{"formula": "PdSb2", "sg": "Pa-3", "xc": "PBE", "cell volume per atom [Å3/atom]": 24, "measured": "volume 22.51 Å³/atom (diffraction)"}
{"formula": "Pb6S5Se", "sg": "C2/m", "case": "at 2 GPa", "xc": "TPSS", "cell volume per atom [Å3/atom]": 26}
{"formula": "cubic perovskite BaTiO3", "case": "+1.5% biaxial strain parallel to (001)", "xc": "optB88-vdW", "cell volume per atom [Å3/atom]": 13, "measured": "unstrained BaTiO3 (Pm-3m): volume 13.14 Å³/atom (298 K, diffraction)"}
{"formula": "rock salt PbSe", "sg": "Fm-3m, No. 225", "case": "-2% biaxial strain parallel to (001)", "xc": "PBEsol", "cell volume per atom [Å3/atom]": 28, "measured": "unstrained PbSe (Fm-3m): volume 28.45 Å³/atom (120 K, diffraction)"}